Computed values

the Nb₁₁Ta (001) surface (space group Immm, No. 71) (14.8 Å thick film) was studied in DFT-r2SCAN, where its N(E) within ~0.2 eV of E_F equals 1.002 states/eV per atom. CoSmSb₂ (space group P4/nmm, No. 129) was studied in HSE12s, where its N(E) within ~0.2 eV of E_F equals 0.322 states/eV per atom, its electron spin polarization in an energy window around E_F equals 32.05 % and its largest atomic spin magnetic moment equals 5.839 μB. A neutral Hf-on-Zr antisite defect (Hf_Zr) (site 1 of 2) in MoZr₂HfC₄ (space group R3m, No. 160) (cell size N_atoms = 32) was studied in r²SCAN+SOC (remark: doubtful: the cells may differ in a second way, such as a distortion that only some of them made, so their differences needn't come from the stated change), where its N(E) within ~0.4 eV of E_F equals 0.236 states/eV per atom. Within r²SCAN-L, ordered Mg₀.₂₅Hg₀.₇₅Te (space group R3m, No. 160) is found to have a computed E_gap (HOMO-LUMO) of 0.000 eV. A neutral Zr vacancy in Zr2MoSi2 (space group P4/mbm) (30-atom cell) was studied in DFT-r2SCAN, where its N(E) within ~0.4 eV of E_F equals 0.455 states/eV per atom. BiZnBaSb (space group I4/mmm, No. 139) was studied in PET-OMAD-S (machine-learned potential), where its elastic modulus C44 equals 19.80 GPa, its ν (Hill average) equals 0.256, its aggregate compressional wave velocity V_P equals 2.920 km/s, its aggregate shear-wave velocity V_S equals 1.672 km/s and its Debye temperature from elastic constants equals 177.9 K. A neutral Ru vacancy defect (Vac_Ru) in filled skutterudite Ru₄CeP₁₂ (cell size N_atoms = 34) was studied in DFT-PBEsol (remark: doubtful), where its computed E_gap (HOMO-LUMO) equals 0.000 eV. Zr₆Hf₂ON (space group Fm3̄m, No. 225) was studied in DFT-r2SCAN, where its ρ_calc equals 8.280 g/cm^3, its average distance from each atom to its closest neighbor equals 2.451 Å, its cell parameter a equals 9.084 Å, its average distance from O to its 6 nearest neighbors equals 2.284 Å and its average distance from N to its 6 nearest neighbors equals 2.257 Å. Within DFT-r2SCAN, the In₅NP₂Sb₂ (112̄0) surface (space group R3m, No. 160) (8.4 Å thick film) is found to have a surface energy σ of 0.29 J/m². Within AM05, Cu substituting for Ir in Ti4IrAu (space group P4/mmm) (1 in 4) (remark: doubtful: it includes the strain energy of another functional's geometry) is found to have a substitution energy of 1.65 eV. Within DFT-r2SCAN, a neutral Pd vacancy (site 3 of 5) in La3ScPd12 (space group P4/mmm) (32-atom cell) is found to have a N(E) within ~0.4 eV of E_F of 0.319 states/eV per atom. CoMnGe (space group P6₃/mmc, No. 194) was studied in DFT-HSE06, where its N(E) within ~0.4 eV of E_F equals 0.255 states/eV per atom, its electron spin polarization in an energy window around E_F equals -5.24 % and its largest atomic spin magnetic moment equals 3.762 μB. When it is measured, the ordered moment is 2.4 μB (hexagonal Ni2In-type, for Mn, NMR). Within DFT-PBEsol, RhIr₂Fe (space group I4/mmm, No. 139) is found to have an incompressibility of 296 GPa. V substituting for Ge in Cu2ZnGeTe4 (space group I-42m) (1 in 5) was studied in PET-OMat-S+D3(BJ) (machine-learned potential), where its substitution energy equals 0.41 eV. Zn₆Ni₃FeV₂ (space group I4mm, No. 107) was studied in SevenNet-l3i5 (machine-learned potential), where its Hill shear modulus equals 41.83 GPa, its Young's modulus (Voigt–Reuss–Hill average) equals 114.5 GPa, its Γ-point frequency of the computational cell's topmost phonon branch equals 289.5 cm-1, its mixing enthalpy with respect to P4/mmm VNi₂Zn₃ and P4/mmm VFe₂Zn₃ equals 26.76 meV/atom, its ν (Hill average) equals 0.369 and its aggregate compressional wave velocity V_P equals 5.053 km/s. Substitutional Sc on the Ti site (Sc_Ti) in Ir₆Ti₂B (space group Fm3̄m, No. 225) (1 out of 8) was studied in revTPSS, where its N(E) within ~0.4 eV of E_F equals 0.356 states/eV per atom. Within r²SCAN+rVV10, Ge₈SSe₆Te (space group Pm, No. 6) is found to have a cell parameter a of 9.042 Å, a cell length b of 3.833 Å and a c of 11.04 Å. Within SOGGA, the Ni₆HfSi₆ (101̄1) surface (space group P6/mmm, No. 191) (7.4 Å thick film) is found to have a N(E) within ~0.2 eV of E_F of 0.668 states/eV per atom. Within DFT-PBEsol, a film with its surfaces parallel to the (112̄0) planes of ZrKTe₂ (film thickness ~8 Å, plane indexed on the ordered lattice, Cs replacing the outermost K atoms) is found to have an average distance from each atom to its closest neighbor of 2.978 Å, a thickness t measured between outermost atomic centres of 7.695 Å and a nearest-neighbor distance between a substituted site and the rest of the film of 3.740 Å. Sc3ZnN (space group Cmcm) was studied in DFT-PBEsol, where its incompressibility equals 97 GPa. Within PET-OMat-S (machine-learned potential), the Ca₄GeS₅ (100) surface (space group I4, No. 79) (17.7 Å thick film) is found to have a surface energy σ of 0.50 J/m². Within DFT-HSE06, substitutional P on the N site (P_N) (site 2 of 4) in Al₂Ga₃ScN₆ (space group R3, No. 146) (1 out of 24) is found to have a computed largest spacing between adjacent energy levels near the Fermi level of 3.695 eV and a computed E_gap (HOMO-LUMO) of 3.695 eV. the Sn₂Pb₃SeTe₄ (100) surface (space group I4/mmm, No. 139) (4.5 Å thick film) was studied in DFT-r2SCAN, where its ionization potential (IP) equals 4.86 eV. A 2D sheet of CaOCl (space group C2/m, No. 12) (thickness 1 layer) was studied in r²SCAN+D3(BJ)-ATM, where its direction-averaged hole mass m_h (harmonic mean) equals 1.741 m0. the IrV₂Ti₂ (110) surface (space group I4/mmm, No. 139) (4.3 Å thick film) was studied in DFT-PBEsol, where its surface energy σ equals 2.47 J/m². A neutral Ga interstitial in GaAl2P2Sb (space group Cm) (54-atom cell) was studied in r²SCAN+D3(BJ), where its computed largest spacing between adjacent energy levels near the Fermi level equals 1.014 eV and its computed E_gap (HOMO-LUMO) equals 0.000 eV. Within rev-vdW-DF2, PtSn₄S₉Se (space group Cm, No. 8) is found to have a heat of formation of -0.46 eV/atom. Within DFT (LDA), NiFe₃ (space group P2/m, No. 10) is found to have a N(E) within ~0.4 eV of E_F of 1.171 states/eV per atom, an electron spin polarization in an energy window around E_F of -27.48 % and a largest atomic spin magnetic moment of 2.425 μB. MAX-phase AlHf₂C was studied in DFT (LDA), where its computed E_gap equals 0.00 eV. Within HSEsol, the (110) surface of RuPdGa2 (space group P4/mmm) (10.8 Å film) is found to have a computed E_gap of 0.00 eV. A neutral Ni-on-S antisite defect (Ni_S) (next to 3 Co and 1 Ni) in NiCo₅S₈ (space group I4̄m2, No. 119) (cell size N_atoms = 28) was studied in PBEsol+DMFT, where its largest long-lived d-shell local moment in the paramagnetic state equals 0.773 μB and its maximum instantaneous local moment of a d shell equals 1.613 μB. A neutral Mn interstitial in MnAu7 (space group I4/mmm) (32-atom cell, Au-rich) was studied in DFT-PBEsol, where its E_f equals 2.37 eV.